{"compound": "Ti3Pd5", "space_group": "P4/mmm, no. 123", "system": "+3% (001) biaxial strain", "method": "r²SCAN", "a-axis length [Å]": 3.374, "c-axis lattice parameter [Å]": 11.16, "crystallographic density D_x [g cm⁻³]": 8.831, "average distance from each atom to its closest neighbor [Å]": 2.683, "shortest Pd–neighbor distance in the first coordination shell [Å]": 2.660, "maximum first-shell bond length around palladium [Å]": 3.374, "expt.": "unstrained Ti3Pd5 (tetragonal tP8, P4/mmm): a = 3.263, c = 11.436 Å"}
{"compound": "ScNb2Mn3", "space_group": "P4/mmm, no. 123", "system": "2 GPa", "method": "r²SCAN", "remark": "doubtful: the run may have ended in a false, metastable or unconverged electronic or spin state", "a-axis length [Å]": 3.092, "c-axis lattice parameter [Å]": 9.386, "crystallographic density D_x [g cm⁻³]": 7.318, "average distance from each atom to its closest neighbor [Å]": 2.623, "shortest Nb–neighbor distance in the first coordination shell [Å]": 2.553, "maximum first-shell bond length around niobium [Å]": 2.725}
{"compound": "Nb4W", "space_group": "P-1, no. 2", "method": "PBEsol", "a-axis length [Å]": 3.229, "unit cell dimension b [Å]": 5.386, "c-axis lattice parameter [Å]": 5.393, "crystallographic density D_x [g cm⁻³]": 10.81, "average distance from each atom to its closest neighbor [Å]": 2.782, "avg. distance from W to its 8 NNs [Å]": 2.783}
{"compound": "Ca2BiSb2", "space_group": "Immm, no. 71", "system": "-2.4% (100) biaxial strain", "method": "r²SCAN", "a-axis length [Å]": 4.465, "unit cell dimension b [Å]": 7.576, "c-axis lattice parameter [Å]": 8.778, "crystallographic density D_x [g cm⁻³]": 5.958, "average distance from each atom to its closest neighbor [Å]": 3.174, "shortest Sb–neighbor distance in the first coordination shell [Å]": 3.025}
{"compound": "Hf3Ge3N8", "space_group": "R-3m, no. 166", "method": "r²SCAN", "a-axis length [Å]": 6.073, "c-axis lattice parameter [Å]": 15.34, "crystallographic density D_x [g cm⁻³]": 8.800, "average distance from each atom to its closest neighbor [Å]": 2.036, "shortest Hf–neighbor distance in the first coordination shell [Å]": 2.018, "maximum first-shell bond length around hafnium [Å]": 2.159}
{"compound": "KLi2F3", "space_group": "Immm, no. 71", "system": "-1.6% (010) biaxial strain", "method": "HSE06", "a-axis length [Å]": 3.418, "unit cell dimension b [Å]": 4.117, "c-axis lattice parameter [Å]": 9.759, "crystallographic density D_x [g cm⁻³]": 2.659, "average distance from each atom to its closest neighbor [Å]": 2.014, "shortest K–neighbor distance in the first coordination shell [Å]": 2.676}
{"compound": "romarchite (SnO)", "system": "-3% [110] uniaxial strain", "method": "r2SCAN+D3(BJ)", "a-axis length [Å]": 3.740, "c-axis lattice parameter [Å]": 4.833, "crystallographic density D_x [g cm⁻³]": 6.622, "average distance from each atom to its closest neighbor [Å]": 2.203, "shortest O–neighbor distance in the first coordination shell [Å]": 2.203, "maximum first-shell bond length around oxygen [Å]": 2.203, "expt.": "unstrained SnO (P4/nmm): a = 3.8, c = 4.84 Å, density 6.45 g/cm³ (given as specific gravity)"}
{"compound": "SrCu3O4", "space_group": "Cmmm, no. 65", "method": "r²SCAN", "a-axis length [Å]": 5.468, "unit cell dimension b [Å]": 10.92, "c-axis lattice parameter [Å]": 3.558, "crystallographic density D_x [g cm⁻³]": 5.350, "average distance from each atom to its closest neighbor [Å]": 2.013, "avg. distance from O to its 3 NNs [Å]": 1.926}
{"compound": "Li3Tl", "space_group": "Fm-3m, no. 225", "system": "1.5 GPa", "method": "r²SCAN", "a-axis length [Å]": 6.523, "crystallographic density D_x [g cm⁻³]": 5.390, "average distance from each atom to its closest neighbor [Å]": 2.824, "shortest Tl–neighbor distance in the first coordination shell [Å]": 2.824, "maximum first-shell bond length around thallium [Å]": 2.824, "relative volume variation [%]": -5.249, "expt.": "Li3Tl (Fe3Al type (D0_3), Fm-3m) at ambient pressure: a = 6.671 Å"}
{"compound": "CuPt-ordered GaAlAs2", "space_group": "R3m", "system": "at 0.5 GPa", "method": "r²SCAN", "a-axis length [Å]": 4.003, "c-axis lattice parameter [Å]": 19.61, "crystallographic density D_x [g cm⁻³]": 4.514, "average distance from each atom to its closest neighbor [Å]": 2.450, "shortest Ga–neighbor distance in the first coordination shell [Å]": 2.452, "maximum first-shell bond length around gallium [Å]": 2.454}
{"compound": "Pt", "space_group": "Fm-3m", "system": "+1.5% biaxial strain in the (111) plane", "method": "r²SCAN", "a-axis length [Å]": 3.955, "crystallographic density D_x [g cm⁻³]": 20.95, "average distance from each atom to its closest neighbor [Å]": 2.766, "shortest Pt–neighbor distance in the first coordination shell [Å]": 2.766, "maximum first-shell bond length around platinum [Å]": 2.828, "perpendicular strain ε_⊥ along the (111) normal [%]": -1.859, "expt.": "unstrained Pt (cubic, Fm-3m): density 21450 kg/m³ (293 K); unstrained Pt (fcc, Fm-3m): a = 3.92 Å"}
{"compound": "Ti4Cu3Hg", "space_group": "I4/mmm", "method": "r²SCAN", "a-axis length [Å]": 5.501, "c-axis lattice parameter [Å]": 7.995, "crystallographic density D_x [g cm⁻³]": 7.999, "average distance from each atom to its closest neighbor [Å]": 2.751}
{"compound": "NaAlSe2", "space_group": "I4/mcm, no. 140", "method": "PBEsol", "a-axis length [Å]": 7.540, "c-axis lattice parameter [Å]": 6.308, "crystallographic density D_x [g cm⁻³]": 3.851, "average distance from each atom to its closest neighbor [Å]": 2.602, "expt.": "a = 7.76, c = 6.16 Å (diffraction cell quoted from ICSD 44704)"}
{"compound": "AuSn", "space_group": "P2_1/m, no. 11", "method": "r²SCAN", "a-axis length [Å]": 4.295, "unit cell dimension b [Å]": 3.762, "c-axis lattice parameter [Å]": 5.620, "crystallographic density D_x [g cm⁻³]": 11.86, "average distance from each atom to its closest neighbor [Å]": 2.811, "β (conventional cell) [deg]": 103.2, "expt.": "AuSn (δ, P63/mmc): density 11700 kg/m³, or 11.7 g/cm³"}
{"compound": "BaCaMg", "space_group": "I4mm, no. 107", "system": "-1% (110) biaxial strain", "method": "r²SCAN", "a-axis length [Å]": 4.169, "c-axis lattice parameter [Å]": 14.35, "crystallographic density D_x [g cm⁻³]": 2.686, "average distance from each atom to its closest neighbor [Å]": 3.517, "shortest Ba–neighbor distance in the first coordination shell [Å]": 3.755, "maximum first-shell bond length around barium [Å]": 4.292}
{"compound": "VO", "space_group": "R-3m, no. 166", "method": "r²SCAN", "a-axis length [Å]": 2.648, "c-axis lattice parameter [Å]": 8.657, "crystallographic density D_x [g cm⁻³]": 6.344, "average distance from each atom to its closest neighbor [Å]": 2.102, "expt.": "VO (rock-salt, Fm-3m): density 5.758 g/cm³ (287 K)"}
{"compound": "Ga3P2Sb", "space_group": "I-4m2, no. 119", "system": "3 GPa", "method": "r²SCAN", "a-axis length [Å]": 3.964, "c-axis lattice parameter [Å]": 16.82, "crystallographic density D_x [g cm⁻³]": 4.936, "average distance from each atom to its closest neighbor [Å]": 2.399, "shortest Sb–neighbor distance in the first coordination shell [Å]": 2.555, "maximum first-shell bond length around antimony [Å]": 2.555}
{"compound": "Li2ScRhO4", "space_group": "P2/m, no. 10", "method": "PBEsol", "a-axis length [Å]": 4.995, "unit cell dimension b [Å]": 3.072, "c-axis lattice parameter [Å]": 5.209, "crystallographic density D_x [g cm⁻³]": 4.952, "average distance from each atom to its closest neighbor [Å]": 2.063, "β (conventional cell) [deg]": 108.8}
{"compound": "Ba6Se3TeS2", "space_group": "C2/m, no. 12", "method": "r²SCAN", "a-axis length [Å]": 14.83, "unit cell dimension b [Å]": 6.672, "c-axis lattice parameter [Å]": 9.390, "crystallographic density D_x [g cm⁻³]": 4.720, "average distance from each atom to its closest neighbor [Å]": 3.250, "β (conventional cell) [deg]": 108.4}
{"compound": "TlSbF6", "space_group": "C2/m", "system": "-1% biaxial strain in the (001) plane", "method": "PBEsol", "a-axis length [Å]": 8.267, "unit cell dimension b [Å]": 6.923, "c-axis lattice parameter [Å]": 5.908, "crystallographic density D_x [g cm⁻³]": 4.734, "average distance from each atom to its closest neighbor [Å]": 2.019, "shortest Sb–neighbor distance in the first coordination shell [Å]": 1.904}
{"compound": "Tl2HgSiSe4", "space_group": "I-42m", "system": "at 2 GPa", "method": "HSE06", "a-axis length [Å]": 7.918, "c-axis lattice parameter [Å]": 6.694, "crystallographic density D_x [g cm⁻³]": 7.544, "average distance from each atom to its closest neighbor [Å]": 2.584, "shortest Hg–neighbor distance in the first coordination shell [Å]": 2.680, "maximum first-shell bond length around mercury [Å]": 2.680, "expt.": "Tl2HgSiSe4 (tetragonal, I-42m) at ambient pressure: a = 8.003, c = 6.688 Å, density 7.39 g/cm³ (X-ray density)"}
{"compound": "CrPt2Pd", "space_group": "P4/mmm, no. 123", "method": "r²SCAN", "a-axis length [Å]": 3.893, "c-axis lattice parameter [Å]": 3.887, "crystallographic density D_x [g cm⁻³]": 15.46, "average distance from each atom to its closest neighbor [Å]": 2.751}
{"compound": "LaCu2Hg2", "space_group": "Fmmm, no. 69", "method": "PBEsol", "a-axis length [Å]": 5.972, "unit cell dimension b [Å]": 5.982, "c-axis lattice parameter [Å]": 11.37, "crystallographic density D_x [g cm⁻³]": 10.91, "average distance from each atom to its closest neighbor [Å]": 2.656, "avg. distance from Hg to its 4 NNs [Å]": 2.695}
{"compound": "ZnIn2SiO6", "space_group": "R3, no. 146", "method": "r²SCAN", "a-axis length [Å]": 5.195, "c-axis lattice parameter [Å]": 13.64, "crystallographic density D_x [g cm⁻³]": 6.548, "average distance from each atom to its closest neighbor [Å]": 1.890}
{"compound": "La4AgAl", "space_group": "P4/mmm, no. 123", "method": "r²SCAN", "a-axis length [Å]": 3.917, "c-axis lattice parameter [Å]": 11.81, "crystallographic density D_x [g cm⁻³]": 6.327, "average distance from each atom to its closest neighbor [Å]": 3.280, "avg. distance from Ag to its 8 NNs [Å]": 3.294}
{"compound": "Sc3N2", "space_group": "P-3m1", "system": "+1% biaxial strain in the (0001) plane", "method": "r²SCAN", "a-axis length [Å]": 3.243, "c-axis lattice parameter [Å]": 7.892, "crystallographic density D_x [g cm⁻³]": 3.763, "average distance from each atom to its closest neighbor [Å]": 2.209, "shortest Sc–neighbor distance in the first coordination shell [Å]": 2.186, "maximum first-shell bond length around scandium [Å]": 2.302}
{"compound": "HfRuRhIn", "space_group": "F-43m, no. 216", "method": "r²SCAN", "a-axis length [Å]": 6.417, "crystallographic density D_x [g cm⁻³]": 12.50, "average distance from each atom to its closest neighbor [Å]": 2.779}
{"compound": "Y3Au2In", "space_group": "P4/mmm, no. 123", "method": "r²SCAN", "a-axis length [Å]": 3.614, "c-axis lattice parameter [Å]": 11.15, "crystallographic density D_x [g cm⁻³]": 8.843, "average distance from each atom to its closest neighbor [Å]": 3.116, "shortest Au–neighbor distance in the first coordination shell [Å]": 3.071, "maximum first-shell bond length around gold [Å]": 3.145}
{"compound": "CaZrN2", "space_group": "R-3m", "system": "+0.5% biaxial strain in the (0001) plane", "method": "r²SCAN", "a-axis length [Å]": 3.330, "c-axis lattice parameter [Å]": 16.79, "crystallographic density D_x [g cm⁻³]": 4.922, "average distance from each atom to its closest neighbor [Å]": 2.324, "shortest Ca–neighbor distance in the first coordination shell [Å]": 2.501, "maximum first-shell bond length around calcium [Å]": 2.501}
{"compound": "Nb5Bi", "space_group": "Cmmm", "method": "r²SCAN", "a-axis length [Å]": 4.645, "unit cell dimension b [Å]": 13.87, "c-axis lattice parameter [Å]": 3.542, "crystallographic density D_x [g cm⁻³]": 9.802, "average distance from each atom to its closest neighbor [Å]": 2.868, "avg. distance from Nb to its 8 NNs [Å]": 2.909}
{"compound": "BaCaAu2Ag2", "space_group": "P-3m1, no. 164", "system": "2 GPa", "method": "r²SCAN", "a-axis length [Å]": 4.751, "c-axis lattice parameter [Å]": 7.605, "crystallographic density D_x [g cm⁻³]": 8.792, "average distance from each atom to its closest neighbor [Å]": 2.939, "shortest Ba–neighbor distance in the first coordination shell [Å]": 3.522, "maximum first-shell bond length around barium [Å]": 3.802}
{"compound": "TlTaF6", "space_group": "R-3m", "method": "HSE06", "a-axis length [Å]": 7.908, "crystallographic density D_x [g cm⁻³]": 5.566, "average distance from each atom to its closest neighbor [Å]": 2.045}